First-principles data

PBE+D3(BJ) run on W₂MoReS₈ in Pmm2, under biaxial strain of -0.75% in the (010) plane finished: density of states within about 0.4 eV of the Fermi level = 0.228 states/eV per atom
DFT-PBE run on Y₂Fe₃Co₄B₃ in P6/mmm finished: net moment = 0.58 μB/atom
DFT-PBEsol run on Ta₂O₅ in Cmmm (remark: without LO-TO splitting) finished: top optical phonon = 855 cm-1
DFT-r2SCAN run on NbAg in R-3m finished: energy of formation = 0.31 eV/atom
AM05 run on ZrTiO₄ in F-43m finished: volume = 27.4 Å³/atom
DFT-PBEsol run on Hf₃NbO₈ in P-4m2 finished: volume = 10.7 Å³/atom
DFT-PBE run on moncheite (PtTe₂), under biaxial strain of -1.5% in the (10-10) plane, other dimensions fixed finished: lowest optical phonon at the zone centre (negative if imaginary) = 99.98 cm⁻¹
PBE+D3(BJ) run on MgZnCl₄ in C2/m, under biaxial strain of +1.2% in the (100) plane finished: longest distance from Mg to its first shell of neighbours = 2.510 Å, strain normal to the (100) plane = -0.768 %
SevenNet-0 (machine-learned potential) run on TiTaAl2 in Pmmm, at 6 GPa finished: volume = 15.9 Å³/atom
DFT-PBEsol run on Li₂HCl in R-3m finished: volume = 12.7 Å³/atom
DFT-PBEsol run on RbNaBi2F8 in P2/m finished: volume = 16.7 Å³/atom
HSE06@PBE run on monoclinic HfO2 in P21/c finished: calculated band gap = 5.83 eV; vs lab value: band gap = 5.7 eV (monoclinic)
DFT-PBEsol run on CdGeAs₂ in Pmm2 finished: volume = 25.2 Å³/atom
PBE0@PBE run on ZrSnGeSi₃N₈ in R3m finished: calculated smallest direct gap = 2.897 eV
DFT (LDA) run on SnSiO4 in C2 finished: volume = 15.7 Å³/atom
LAK run on CsNiCl3-type CsCdBr₃ finished: volume = 35.5 Å³/atom; vs lab value: CsCdBr3 (P63mc): volume = 34.87 Å³/atom (293 K, diffraction)